Calculated properties

Formula, Space group, Case, Functional, Remark, Result, lab value
alpha-PbO2-type titanium(IV) oxide, -, "Hf on the Ti site (Hf_{Ti}), substitution level 1/16", HSE12, -, theoretical maximum bandgap in the neighbourhood of the Fermi energy 4.829 eV; theoretical E_gap (HOMO-LUMO) 4.829 eV, "TiO2 (Pbcn): band gap = 3.18 eV (powder, nanostructure, valence-loss EELS and UV-VIS diffuse reflectance)"
NbGaF₆, "R3̄, #148", "Zr on the Nb site (Zr_{Nb}), substitution level 1/4", GGA-PBEsol, -, largest local spin magnetic moment μ_spin 0.131 μB, -
CoAl₄, "I4/mmm, #139", "Ga on the Al site (Ga_{Al}) (12-fold site), substitution level 1/36", r²SCAN, -, "near-Fermi-level density of states (DOS, window half-width ≈ 0.4 eV) 0.404 states/eV per atom", -
Nb4WC2N3, P3m1, "O substituting for C (site 1 of 2), 1 in 8", HSE, -, substitution energy E_sub -3.92 eV, -
TiRh4Zn2Al, P4/mmm, "V substituting for Ti, 1 in 4", GGA-PBEsol, -, substitution energy E_sub 1.27 eV, -
Hf6GaSb2, P-62m, "(10-10) surface, 13.0 Å film", HSE, doubtful: it includes the strain energy of another functional's geometry, surface energy γ 1.78 J/m^2, -
InGaAl₄P₂Sb₄, "Cm, #8", -, optB86b-vdW, doubtful: it includes the strain energy of another functional's geometry, ΔE_mix vs. Imm2 GaAl₂PSb₂ and Imm2 InAl₂PSb₂ 0.828 meV/atom, -
WRuNi2, P4/mmm, -, r2SCAN+rVV10+SOC, -, "near-Fermi-level density of states (DOS, window half-width ≈ 0.4 eV) 0.710 states/eV per atom", -
hexagonal lithium manganese borate, -, "neutral vacancy on the O sublattice (V_{O}) (site 3 of 3), calculated in a cell of 36 atoms", PBEsol+DMFT, not the ground state, largest screened d-shell local moment in the paramagnetic phase 4.852 μB; largest unscreened (instantaneous) d-shell local moment 4.867 μB, -
ZrTiCoPd, -, "(110)-cut slab, slab thickness of about 8 Å, indexed in the ordered cell, Co atoms nearest the surface replaced with Ni", optB88-vdW, -, work function Φ 3.57 eV, -
Ti₃GaC, "Cmmm, #65", "neutral Ti antisite on the Ga site (Ti_{Ga}), 30-atom simulation cell, with respect to the elemental phases", AM05, doubtful: it includes the strain energy of another functional's geometry, energy of formation 1.37 eV, -
BaRuZnP (100) surface, "P4/nmm, #129", 7.9 Å slab, PET-OMAD-S (machine-learned potential), -, surface energy γ 0.75 J/m^2, -
Ge₄Si₅C₃, "P3m1, #156", "Sb on the Ge site (Sb_{Ge}) (site 1 of 4), substitution level 1/12", OFR2, -, "near-Fermi-level density of states (DOS, window half-width ≈ 0.4 eV) 0.130 states/eV per atom", -
TiPt₂SSe₅, "P3m1, #156", "I on the S site (I_{S}), substitution level 1/4", PET-OMAD-S (machine-learned potential), doubtful: it includes the strain energy of another functional's geometry, substitution energy E_sub 0.52 eV, -
LaY₅As₆, "C2/m, #12", "neutral La antisite on the Y site (La_{Y}) (site 3 of 3), calculated in a cell of 36 atoms", r²SCAN, -, average outward movement of the atoms coordinating the defect site 0.066 angstrom; largest displacement of a host atom 0.072 angstrom, -
Sc₄TiAs₅, "I4/m, #87", "neutral vacancy on the As sublattice (V_{As}) (next to 5 Sc and 1 Ti), calculated in a cell of 40 atoms", HSE, -, "near-Fermi-level density of states (DOS, window half-width ≈ 0.4 eV) 0.280 states/eV per atom", -
Ba2Sr3Ca, Amm2, -, PET-OMAD-S (machine-learned potential), -, mean atomic volume 52.1 A^3/atom, -
Mg2ZrO4, I41/amd, "F substituting for O, 1 in 16", HSE, -, theoretical maximum bandgap in the neighbourhood of the Fermi energy 3.846 eV; theoretical E_gap (HOMO-LUMO) 1.648 eV; M_tot per cell 1 μB; largest local spin magnetic moment μ_spin 0.224 μB, -
diindium selenide, "P2₁/m, #11", -, PET-MAD-S 1.6 (machine-learned potential), -, mean atomic volume 26.9 A^3/atom, -
MgCdSSe, "Cm, #8", "neutral vacancy on the Mg sublattice (V_{Mg}) (next to 3 S and 1 Se), calculated in a cell of 36 atoms", HISS, -, theoretical maximum bandgap in the neighbourhood of the Fermi energy 1.952 eV; M_tot per cell 2 μB; largest local spin magnetic moment μ_spin 0.605 μB, -
Ca₂Mg₃Ir, "P6₃/mmc, #194", "Na on the Ca site (Na_{Ca}), substitution level 1/12", HSE, -, "near-Fermi-level density of states (DOS, window half-width ≈ 0.4 eV) 0.476 states/eV per atom", -
Zr₃GeO₈, "I4̄2m, #121", -, vdW-DF-cx, -, theoretical maximum bandgap in the neighbourhood of the Fermi energy 4.019 eV; theoretical E_gap (HOMO-LUMO) 4.019 eV, -
Ag3Te, P63/mmc, "(10-11) surface, 10.6 Å film", r²SCAN, -, surface energy γ 0.20 J/m^2, -
Ca₂MgAu, "P4/mmm, #123", "neutral vacancy on the Mg sublattice (V_{Mg}), 32-atom simulation cell, with respect to the elemental phases", r²SCAN, -, energy of formation 0.64 eV, -